crystal	symmetry	system	experiment	method	remark	result
YPSe2S2	P-1	at 300 K	-	r²SCAN+rVV10	-	κph 2.1 W/m·K; isotopically pure lattice thermal conductivity 2.2 W/m·K; lattice thermal conductivity at a crystallite size of 100 nm 1.5 W/m·K; lattice component of thermal diffusivity 1.4 mm²/s; isochoric heat capacity per unit volume 1.48 MJ/(m³ K); heat-capacity-weighted anharmonic phonon linewidth as a percentage of frequency 1.5
CrB-type ScSi	Cmcm	at 600 K	-	r²SCAN	metallic, and in good metals electrons carry most of the heat; by r2SCAN, their part is 41 W/(m K) at 300 K; the lattice part leaves out scattering by electrons, so may be too high	κph 14 W/m·K; isotopically pure lattice thermal conductivity 14 W/m·K; lattice thermal conductivity at a crystallite size of 100 nm 10 W/m·K; lattice component of thermal diffusivity 6.1 mm²/s; isochoric heat capacity per unit volume 2.21 MJ/(m³ K); heat-capacity-weighted anharmonic phonon linewidth as a percentage of frequency 1.0
Tb₂SiO₄Se	Pbcm	at 600 K	-	r²SCAN	-	κL along a 1.4 W/m·K; lattice thermal conductivity κl in the b direction 2.1 W/m·K; κ_lat (c axis) 1.3 W/m·K
Mg2ZnSeS2	Cmc21	at 600 K	-	r²SCAN	-	κph 5.3 W/m·K; isotopically pure lattice thermal conductivity 5.3 W/m·K; lattice thermal conductivity at a crystallite size of 100 nm 3.2 W/m·K; lattice component of thermal diffusivity 3.0 mm²/s; isochoric heat capacity per unit volume 1.77 MJ/(m³ K); heat-capacity-weighted anharmonic phonon linewidth as a percentage of frequency 2.5
Ru₂O₅	C2/m	at 600 K	-	r²SCAN	-	κL along a 12 W/m·K; lattice thermal conductivity κl in the b direction 16 W/m·K; κ_lat (c axis) 16 W/m·K
Rb2TlBi	P21/m	at 300 K	-	r²SCAN+rVV10	-	κL along a 0.45 W/m·K; lattice thermal conductivity κl in the b direction 0.84 W/m·K; κ_lat (c axis) 0.45 W/m·K
LaYO₂CN₂	P3m1	at 300 K	-	r²SCAN	-	κL along a 5.8 W/m·K; lattice thermal conductivity κl in the b direction 5.8 W/m·K; κ_lat (c axis) 3.3 W/m·K
Pt₃CuO₈	R-3m	at 300 K	-	r²SCAN+rVV10	metallic, and in good metals electrons carry most of the heat; the lattice part leaves out scattering by electrons, so may be too high	κL along a 60 W/m·K; lattice thermal conductivity κl in the b direction 60 W/m·K; κ_lat (c axis) 4.5 W/m·K
Mg2CdTeSe2	Cmc21	at 300 K	-	r²SCAN+rVV10	-	κph 4.4 W/m·K; isotopically pure lattice thermal conductivity 4.5 W/m·K; lattice thermal conductivity at a crystallite size of 100 nm 2.4 W/m·K; lattice component of thermal diffusivity 3.3 mm²/s; isochoric heat capacity per unit volume 1.35 MJ/(m³ K); heat-capacity-weighted anharmonic phonon linewidth as a percentage of frequency 1.2
antiperovskite Ca₃PN	Pnma	at 600 K	-	r²SCAN	-	κL along a 1.7 W/m·K; lattice thermal conductivity κl in the b direction 2.0 W/m·K; κ_lat (c axis) 1.9 W/m·K
ordered W₀.₅Mo₀.₅O₂	Cmmm	at 300 K	-	r²SCAN+U	-	κL along a 26 W/m·K; lattice thermal conductivity κl in the b direction 27 W/m·K; κ_lat (c axis) 66 W/m·K
TiNaCsO₃	Cmcm	at 600 K	-	r²SCAN	-	κph 2.4 W/m·K; isotopically pure lattice thermal conductivity 2.4 W/m·K; lattice thermal conductivity at a crystallite size of 100 nm 2.1 W/m·K; lattice component of thermal diffusivity 0.98 mm²/s; isochoric heat capacity per unit volume 2.47 MJ/(m³ K); heat-capacity-weighted anharmonic phonon linewidth as a percentage of frequency 6.1
MgCa₂SbAs	Cmc2₁	at 300 K	-	r²SCAN+rVV10	-	κph 3.0 W/m·K; isotopically pure lattice thermal conductivity 3.1 W/m·K; lattice thermal conductivity at a crystallite size of 100 nm 2.1 W/m·K; lattice component of thermal diffusivity 2.1 mm²/s; isochoric heat capacity per unit volume 1.42 MJ/(m³ K); heat-capacity-weighted anharmonic phonon linewidth as a percentage of frequency 1.3
PtCs₂C₂	P-3m1	at 300 K	-	r²SCAN	-	κph 5.9 W/m·K; isotopically pure lattice thermal conductivity 5.9 W/m·K; lattice thermal conductivity at a crystallite size of 100 nm 4.9 W/m·K; lattice component of thermal diffusivity 5.0 mm²/s; isochoric heat capacity per unit volume 1.18 MJ/(m³ K); heat-capacity-weighted anharmonic phonon linewidth as a percentage of frequency 2.7
Mg8Mn3O11	R-3m	at 300 K	-	r²SCAN+U	-	κL along a 14 W/m·K; lattice thermal conductivity κl in the b direction 14 W/m·K; κ_lat (c axis) 8.7 W/m·K
URh₂O₆	P4₂/mnm	at 300 K	-	r²SCAN	-	κL along a 21 W/m·K; lattice thermal conductivity κl in the b direction 21 W/m·K; κ_lat (c axis) 24 W/m·K
TaHfScO₆	P4₂nm	at 300 K	-	r²SCAN	-	κL along a 10 W/m·K; lattice thermal conductivity κl in the b direction 10 W/m·K; κ_lat (c axis) 10 W/m·K
M'-TaEuO₄	-	at 300 K	-	r²SCAN	-	κph 7.4 W/m·K; isotopically pure lattice thermal conductivity 7.4 W/m·K; lattice thermal conductivity at a crystallite size of 100 nm 4.9 W/m·K; lattice component of thermal diffusivity 2.9 mm²/s; isochoric heat capacity per unit volume 2.52 MJ/(m³ K); heat-capacity-weighted anharmonic phonon linewidth as a percentage of frequency 1.7
BeCdO₂	I-42d	at 300 K	-	r²SCAN	-	κph 8.9 W/m·K; isotopically pure lattice thermal conductivity 9.1 W/m·K; lattice thermal conductivity at a crystallite size of 100 nm 5.1 W/m·K; lattice component of thermal diffusivity 3.2 mm²/s; isochoric heat capacity per unit volume 2.79 MJ/(m³ K); heat-capacity-weighted anharmonic phonon linewidth as a percentage of frequency 1.7
ordered BaTe₀.₅Se₀.₅	R-3m	at 600 K	-	r²SCAN+rVV10	-	κL along a 2.4 W/m·K; lattice thermal conductivity κl in the b direction 2.4 W/m·K; κ_lat (c axis) 2.8 W/m·K
SnCrSe₃	P2₁/m	at 300 K	-	r²SCAN+rVV10	metallic, and in good metals electrons carry most of the heat; the lattice part leaves out scattering by electrons, so may be too high	κL along a 4.3 W/m·K; lattice thermal conductivity κl in the b direction 6.2 W/m·K; κ_lat (c axis) 1.0 W/m·K
SrWN3	C2/m	at 300 K	-	r²SCAN	-	κph 7.9 W/m·K; isotopically pure lattice thermal conductivity 8.0 W/m·K; lattice thermal conductivity at a crystallite size of 100 nm 5.2 W/m·K; lattice component of thermal diffusivity 3.9 mm²/s; isochoric heat capacity per unit volume 2.03 MJ/(m³ K); heat-capacity-weighted anharmonic phonon linewidth as a percentage of frequency 1.7
IrGaInO₆	P-31c	at 300 K	-	r²SCAN	-	κL along a 11 W/m·K; lattice thermal conductivity κl in the b direction 11 W/m·K; κ_lat (c axis) 9.1 W/m·K
Ga₅CuS₈	P-42m	at 300 K	-	r²SCAN	-	κph 9.6 W/m·K; isotopically pure lattice thermal conductivity 9.7 W/m·K; lattice thermal conductivity at a crystallite size of 100 nm 4.3 W/m·K; lattice component of thermal diffusivity 5.4 mm²/s; isochoric heat capacity per unit volume 1.79 MJ/(m³ K); heat-capacity-weighted anharmonic phonon linewidth as a percentage of frequency 1.0
Ga₂S₃	I4₁md	at 600 K	-	r²SCAN+rVV10	-	κL along a 2.5 W/m·K; lattice thermal conductivity κl in the b direction 2.5 W/m·K; κ_lat (c axis) 2.1 W/m·K
AuMgO₂	Cmmm	at 600 K	-	r²SCAN	-	κL along a 5.8 W/m·K; lattice thermal conductivity κl in the b direction 5.8 W/m·K; κ_lat (c axis) 8.1 W/m·K
CoB₂O₄	C2/c	at 300 K	-	r²SCAN+U	-	κph 14 W/m·K; isotopically pure lattice thermal conductivity 15 W/m·K; lattice thermal conductivity at a crystallite size of 100 nm 9.5 W/m·K; lattice component of thermal diffusivity 5.0 mm²/s; isochoric heat capacity per unit volume 2.88 MJ/(m³ K); heat-capacity-weighted anharmonic phonon linewidth as a percentage of frequency 1.0
YMnAlO5	Pbam	at 600 K	-	r²SCAN+U	-	κL along a 5.6 W/m·K; lattice thermal conductivity κl in the b direction 7.9 W/m·K; κ_lat (c axis) 7.8 W/m·K
Ge2SiAs3	C2/m	at 300 K	-	r²SCAN+rVV10	-	κph 17 W/m·K; isotopically pure lattice thermal conductivity 18 W/m·K; lattice thermal conductivity at a crystallite size of 100 nm 7.5 W/m·K; lattice component of thermal diffusivity 11 mm²/s; isochoric heat capacity per unit volume 1.61 MJ/(m³ K); heat-capacity-weighted anharmonic phonon linewidth as a percentage of frequency 0.39
MnPSe₃	R-3	at 300 K	thermal conductivity 7 W/(m K) (single crystal, in the basal plane, 295 K, steady-state heater and two thermocouples)	r²SCAN+rVV10	-	κL along a 4.1 W/m·K; lattice thermal conductivity κl in the b direction 4.1 W/m·K; κ_lat (c axis) 0.94 W/m·K
brannerite-type MgV2O6	C2/m	at 300 K	-	r²SCAN	-	κph 5.1 W/m·K; isotopically pure lattice thermal conductivity 5.2 W/m·K; lattice thermal conductivity at a crystallite size of 100 nm 4.5 W/m·K; lattice component of thermal diffusivity 1.9 mm²/s; isochoric heat capacity per unit volume 2.65 MJ/(m³ K); heat-capacity-weighted anharmonic phonon linewidth as a percentage of frequency 3.2
HgZnSeS	R3m	at 300 K	-	r²SCAN+rVV10	-	κph 1.7 W/m·K; isotopically pure lattice thermal conductivity 1.7 W/m·K; lattice thermal conductivity at a crystallite size of 100 nm 1.4 W/m·K; lattice component of thermal diffusivity 1.0 mm²/s; isochoric heat capacity per unit volume 1.63 MJ/(m³ K); heat-capacity-weighted anharmonic phonon linewidth as a percentage of frequency 5.2